Calculated properties

* WMoSe$_{3}$Te, free-standing 2D crystal: DFT-HSE06 (remark: doubtful) electron affinity (EA) 3.83 eV
* MoSeTe [P$\bar{6}$m2], -4.5% biaxial strain in the (0001) plane: GLLB-SC computed min. direct gap 0.836 eV
* Ca2VGeO6 [P4/mmm]: CHGNet 0.3.0 (machine-learned potential) (remark: without LO-TO splitting) highest Γ-point phonon frequency 668 cm-1
* FeGaO$_{2}$Br$_{2}$, free-standing 2D crystal: DFT-HSE06 (remark: doubtful) electron affinity (EA) 4.87 eV
* Cd$_{2}$HgZnTe$_{4}$ [Cm]: PET-OMat-S (machine-learned potential) (remark: without LO-TO splitting) highest Γ-point phonon frequency 170 cm-1
* WO3 [P4/nmm], -4.5% biaxial strain in the (110) plane: DFT-PBEsol (remark: without LO-TO splitting) highest Γ-point phonon frequency 1195 cm-1
* MgAl$_{2}$CGe [P3m1], -1.2% uniaxial strain along [0001]: DFT-r2SCAN unit-cell edge length a 3.756 Å, lattice parameter c 6.220 Å, density 3.559 g/cm^3, mean nearest-neighbor separation 2.271 Å, minimum distance from Mg to its nearest neighbors 2.677 Å, first-shell Mg bond distance (max.) 2.920 Å
* La$_{4}$MgOS$_{6}$ [P6$_{3}$mc], on the lattice of La4MnOS6: HSEsol computed min. direct gap 3.864 eV
* NiFe [P$\bar{6}$m2]: DFT-r2SCAN total magnetic moment per atom 1.69 μB/atom; vs measured: Fe0.5Ni0.5 (alloy, Fm-3m): saturation moment per atom 1.69 μB (experimental value quoted from Swartzendruber et al.)
* Ca2TiSiO6 [P4/mmm], +0.5% uniaxial strain along [110]: rigid-ion Morse (force field) strain energy 0.235 meV per atom, uniaxial stress (+ tensile, − compressive) 1.419 GPa
* SnSi2Ge3 [P3m1], -2% uniaxial strain along [0001]: SevenNet-l3i5 (machine-learned potential) strain energy 2.642 meV per atom, uniaxial stress (+ tensile, − compressive) -1.754 GPa
* alpha-Al$_{2}$O$_{3}$ [R$\bar{3}$c]: DFT-PBEsol density 3.954 g/cm^3, mean nearest-neighbor separation 1.862 Å, unit-cell edge length a 4.775 Å, lattice parameter c 13.01 Å, shortest interatomic distance involving Al 1.862 Å; vs measured: density 3.97 g/cm³ (α, theoretical density), a = 4.758, c = 12.991 Å (α)
* Cd$_{3}$Hg$_{3}$S$_{4}$Se$_{2}$ [Cm], +0.8% uniaxial strain along [100]: DFT-PBEsol volume per atom 26.3 Å^3/atom
* Mo$_{2}$SSe$_{3}$, free-standing 2D crystal, -1.6% biaxial strain in its plane: DFT (LDA) (remark: doubtful) m$_{e}$* 0.79 m_0
* In$_{4}$Ga$_{4}$SSe$_{7}$ [P3m1]: MACE-MPA-0 (machine-learned potential) (remark: doubtful: it includes the strain energy of another functional's geometry) ΔH$_{f}$ -0.53 eV per atom
* CuTiO2 [R-3m]: DFT-PBE computed band-gap energy 0.00 eV